| Crystal | Symmetry | System | Method | Result | measured |
|---|---|---|---|---|---|
| trigonal Bi$_{2}$Mg$_{2}$Ba | P$\bar{3}$m1 | - | PET-OMAD-S+D3(BJ) (machine-learned potential) | volume per atom 31.7 Å³/atom | volume 33.63 Å³/atom (diffraction) |
| monoclinic ZnMgTe$_{2}$ | Cm | - | PBE0@PBE | calculated bandgap energy 3.11 eV | - |
| MnP-type NiSi | - | (001) biaxial strain, ε$_{∥}$ = +2.4%, ε$_{⊥}$ = 0 | DFT (PBE) | density of electronic states g(E) within roughly 0.2 eV on either side of the Fermi level 0.286 states/eV per atom; strain energy E$_{s}$ 16.03 meV per atom; mean in-plane stress (negative in compression) 8.423 GPa | - |
| orthorhombic TaAu$_{3}$S$_{2}$Te$_{2}$ | Cmm2 | biaxial ε$_{∥}$ = -0.8%, (010) plane | DFT (r2SCAN) | directionally averaged hole effective mass (harmonic mean) 0.357 mₑ; strain energy E$_{s}$ 0.839 meV per atom; mean in-plane stress (negative in compression) -0.605 GPa | - |